DFT results

RS-DDH predicts that rhombohedral IO6Sr2Tl (R3) has a computed E_gap of 4.50 eV. PBEsol predicts that SnO2 (P21/c) has a lowest zone-centre optic mode frequency (negative when imaginary) of -52.89 1/cm. r²SCAN+D3(BJ) predicts that rhombohedral rhodium aluminum sulfide (RhAl3S6) (R-3) has a computed E_gap of 1.29 eV. PBEsol predicts that trigonal cesium sodium cadmium sulfide (CsNaCdS2) (P3m1) has an effective mass of electrons of 0.21 m₀. PBEsol gives rhombohedral Sr-Ag-Ga compound SrAg2Ga (R-3m) (remark: without LO-TO splitting) a highest optical phonon frequency at Γ of 172 1/cm. r2SCAN predicts that tetragonal hafnium molybdenum nickel germanide (HfMoNi2Ge4) (P4mm) has a spin polarisation near the Fermi level of -39.19 % and a largest single-site spin moment (m_max) of 0.380 μ_B. vdW-DF2 gives monoclinic sodium lithium nitride (NaLi2N9) (C2/m) a formation enthalpy of -0.16 eV atom⁻¹. optB88-vdW predicts that tetragonal Cl2F4K2Pt (I4/mmm) has a volume of 18.9 Å³/atom. optB86b-vdW gives Mg3Rh3Ge (R-3m) a volume of 16.1 Å³/atom. SevenNet-l3i5 (machine-learned potential) gives trigonal AlAs2Ga2P (P3m1) (under an applied pressure of 2 GPa) a volume of 22.0 Å³/atom. SevenNet-0+D3(BJ) (machine-learned potential) predicts that tetragonal cesium ytterbium chloride (Cs2YbCl4) (I4/mmm) (ε_biax = -0.75% in the (001) plane) has a lowest zone-centre optic mode frequency (negative when imaginary) of 33.32 1/cm. rVV10 gives CaC2 (P42/mnm) a volume of 17.2 Å³/atom. Experimentally, CaC2 (P-1) has a volume of 16.32 Å³/atom (diffraction). HSE06 predicts that tetragonal Sc-Pd-Zn compound Sc3Pd2Zn (P4/mmm) has a density of states N(E) averaged over approximately E_F ± 0.2 eV of 0.434 states/eV per atom, a polycrystalline shear modulus in the Voigt-Reuss-Hill approximation of 44.62 GPa, an isotropic Young's modulus in the Voigt–Reuss–Hill (VRH) scheme of 116.3 GPa, an elastic tensor component C11 of 156.2 GPa, an elastic tensor component C12 of 81.40 GPa and an elastic tensor component C13 of 66.17 GPa. PBEsol predicts that rhombohedral Ge4Pt4S3Te (R3) has a formation enthalpy of -0.57 eV atom⁻¹. PBEsol gives rhombohedral zinc molybdenum oxide (Zn3MoO6) (R-3) a lowest zone-centre optic mode frequency (negative when imaginary) of -111.7 1/cm, a relative permittivity ε_r (electronic contribution, averaged over directions) of 7.044 and an isotropically averaged refractive index n(λ → ∞) of 2.654. optB88-vdW predicts that hexagonal GeS2 (P6_3/mmc) has a density of states N(E) averaged over approximately E_F ± 0.2 eV of 0.458 states/eV per atom. HSE06 predicts that monoclinic BrHSTl2 (P2_1/m) (+1% axial strain in the [100] direction) has a computed direct band gap of 2.522 eV. HSE06 predicts that cubic Zr-Ag-In compound Zr6AgIn (Pm-3) has a bulk elastic modulus of 100 GPa. PET-OMat-S (machine-learned potential) predicts that cubic lanthanum gold antimonide (LaAu4Sb) (F-43m) has a volume of 22.1 Å³/atom. PBEsol gives tetragonal Ba-Mg-Al compound BaMg6Al2 (P4/mmm) a lowest zone-centre optic mode frequency (negative when imaginary) of 94.73 1/cm. LDA gives HfTiS4 (Pmn21) a volume of 20.2 Å³/atom. AM05 gives tetragonal Mg-Cd compound MgCd (P4/mmm) a density of states N(E) averaged over approximately E_F ± 0.2 eV of 0.337 states/eV per atom, a direction-averaged Drude plasma frequency of 8.838 eV, a basal-plane Drude plasma energy ħω_p of 8.557 eV, a c-axis Drude plasma frequency of 9.375 eV, a ρ × λ (directional average) of 8.853 10⁻¹⁶ Ω m² and a ρλ perpendicular to the c-axis of 9.400 10⁻¹⁶ Ω m². PET-OMAD-S (machine-learned potential) gives YTaAs (I4/mmm) a polycrystalline shear modulus in the Voigt-Reuss-Hill approximation of 51.20 GPa, an isotropic Young's modulus in the Voigt–Reuss–Hill (VRH) scheme of 133.6 GPa, an elastic tensor component C11 of 158.8 GPa, an elastic tensor component C12 of 134.6 GPa, an elastic tensor component C13 of 63.46 GPa and an elastic tensor component C33 of 189.5 GPa. revTPSS predicts that Ta2WB2 (P4/mbm) has a formation enthalpy of -0.74 eV atom⁻¹.